Calculations on Y2PtAu in P4/mmm with HSE06 hybrid DFT yield a B_0 of 102 GPa.

Calculations on In4PSb3 in Amm2 with AM05 (remark: doubtful: it includes the strain energy of another functional's geometry) yield a formation energy of -0.09 eV/atom.

As measured, HfN (Fm-3m) has a volume of 11.53 Å³/atom (diffraction). Calculations on rock-salt HfN in Fm-3m with optB88-vdW yield an average volume per atom of 11.6 Å3/atom.

With revTPSS, we obtain for tetragonal Hf1 Ni2 Si2 in I4/mmm, #139 a density of states within about 0.2 eV of the Fermi energy of 0.519 states/eV per atom.

Calculations on tetragonal Ge4 Hf1 Ni2 V1 in P4mm, #99 with HSE06 hybrid DFT (remark: doubtful) yield an average volume per atom of 15.0 Å3/atom.

With r2SCAN meta-GGA, we obtain for cubic Ge1 Ni7 in Fm-3m, #225 ((001) biaxial strain, ε_∥ = +3.6%, ε_⊥ = 0) a density of states within about 0.2 eV of the Fermi energy of 0.827 states/eV per atom, a spin polarization near the Fermi level of -58.79 %, a maximum spin magnetic moment on a single atom of 0.868 μB, a strain energy of 35.88 meV atom⁻¹ and a direction-averaged in-plane stress σ_ip (positive for tension) of 13.48 GPa.

Calculations on WRuCu2 in Amm2 with r2SCAN meta-GGA yield an electrical resistivity at 300 K of 52.7 micro-ohm cm.

With HSE06 hybrid DFT, we obtain for tetragonal Pt5 S1 Sc1 in P4/mmm, #123 a density of states within about 0.2 eV of the Fermi energy of 0.315 states/eV per atom.

Calculations on tetragonal As1 K1 Li1 Na1 S4 in I-4, #82 with r2SCAN meta-GGA yield a calculated VBM–CBM gap of 2.41 eV.

With TASK, we obtain for tetragonal Cs1 F4 Mg1 Rb1 in I4mm, #107 a direction-averaged hole mass m_h (harmonic mean) of 2.223 m_0.

Calculations on Nb4S5Se3 in Cm (on the lattice of Mo4S5Se3) with rVV10 yield a density of states within about 0.4 eV of the Fermi energy of 0.730 states/eV per atom.

Calculations on rhombohedral As2 Fr4 Zn1 in R-3m, #166 with SCAN yield a conduction-band effective mass of 0.22 m_0.

Calculations on CaBi2HfO6 in R3 with HSE06 hybrid DFT yield a minimum optical phonon frequency ω_min at the Γ point (imaginary modes negative) of 73.59 cm-1.

Calculations on orthorhombic Ag1 Sn1 Sr1 Zn2 in Imm2, #44 with HSE06 hybrid DFT yield an average volume per atom of 23.2 Å3/atom.

With HSEsol, we obtain for hexagonal Cr3 N1 in P6322, #182 an average volume per atom of 9.5 Å3/atom.

Calculations on cubic Be3 Se4 Zn1 in P-43m, #215 (+1% isotropic strain within the (110) plane) with PBEsol on HSE06 bands + spin-orbit coupling yield an isotropic average of the electron mobility at T = 300 K of 181.5 cm²/Vs, a mean μ_e in the strained plane at 300 K of 192.3 cm²/Vs, an out-of-plane component of the electron mobility μ_n under in-plane strain (300 K) of 159.9 cm²/Vs, an isotropically averaged hole mobility (T = 300 K) of 130.8 cm²/Vs, a μ_h (strain-plane average, 300 K) of 88.91 cm²/Vs and a 300 K hole mobility in the direction normal to the strained plane of 214.5 cm²/Vs.

With rMS-RPBEl, we obtain for rhombohedral Cd3 S1 Sn2 Te4 in R3m, #160 an average volume per atom of 36.3 Å3/atom.

With r2SCAN meta-GGA, we obtain for monoclinic Al1 In2 S2 Se2 in C2/m, #12 a minimum optical phonon frequency ω_min at the Γ point (imaginary modes negative) of 54.65 cm-1.

Calculations on orthorhombic Rh2 Ta1 Zn1 in Pmmm, #47 with r²SCAN-L yield an average volume per atom of 14.9 Å3/atom.

With r2SCAN meta-GGA, we obtain for trigonal Cs3 Nb2 O8 Y1 in P-3m1, #164 a conduction-band effective mass of 0.95 m_0.

Calculations on trigonal O2 Sc2 Te1 in P-3m1, #164 with DFT-LDA (remark: doubtful: it includes the strain energy of another functional's geometry) yield a formation energy of -3.00 eV/atom.

Calculations on CuIr3 in Cmmm with PET-MAD-S 1.6 (machine-learned potential) yield an average volume per atom of 13.7 Å3/atom.

With HSE06 hybrid DFT, we obtain for orthorhombic sodium oxide (Na2O) in Pnma, #62 a calculated VBM–CBM gap of 3.47 eV.

With HSE06 hybrid DFT, we obtain for tetragonal As2 Ba1 Ni1 Ti1 in I-4m2, #119 a calculated VBM–CBM gap of 0.44 eV.

With DFT (PBEsol), we obtain for hexagonal C2 N3 Nb3 Ta2 in P-6m2, #187 an elastic constant C33 of 824.4 GPa, an elastic constant C44 of 163.4 GPa, an isotropic Poisson ratio (VRH) of 0.247, a polycrystalline longitudinal elastic wave velocity v_l of 7.375 km s⁻¹, a polycrystalline transverse sound velocity of 4.276 km s⁻¹ and a Debye temperature from elastic constants of 637.3 K.

Experimentally, Sc2Si2O7 (C2/m) at ambient pressure has a volume of 11.47 Å³/atom (diffraction). Calculations on pyrochlore scandium disilicate in Fd-3m, #227 (at p = 8 GPa) with AM05 yield an average volume per atom of 8.8 Å3/atom.

Calculations on trigonal S3 Se1 Sn1 V1 in P3m1, #156 (at the lattice parameters of SnTaS3Se) with r²SCAN+rVV10 (remark: without LO-TO splitting) yield a highest phonon wavenumber at q = 0 (without LO–TO splitting) of 351 cm-1.

When unstrained ZnGa2GeN4 (alloy, P63mc) is measured, the band gap is 3.02 eV. Calculations on ZnGa2GeN4 in I-42m (+3% biaxial strain in the (001) plane) with DFT-LDA yield a calculated direct gap E_g,dir of 1.506 eV.

With r2SCAN meta-GGA, we obtain for Ba2IrZnO6 in Fm-3m (+2% biaxial strain in the (001) plane) (remark: not the ground state) a D_calc of 7.723 g/cm³, an average nearest-neighbor distance ⟨d_NN⟩ of 2.136 Å, a minimum first-shell coordination distance d_min of O of 1.938 Å, a largest O–ligand distance in the first coordination shell of 2.180 Å and a (001) out-of-plane strain of -2.123 %.

Calculations on Rb2InBiI6 in R3 (at 1 GPa) with DFT-LDA yield a calculated VBM–CBM gap of 0.61 eV.

With vdW-DF3-opt2, we obtain for trigonal Ga2 Mg1 Ni2 Y1 in P-3m1, #164 a density of states within about 0.2 eV of the Fermi energy of 0.596 states/eV per atom.

With DFT (PBEsol), we obtain for rhombohedral As4 B2 Ga3 Sb1 in R3m, #160 (remark: without LO-TO splitting) a highest phonon wavenumber at q = 0 (without LO–TO splitting) of 620 cm-1.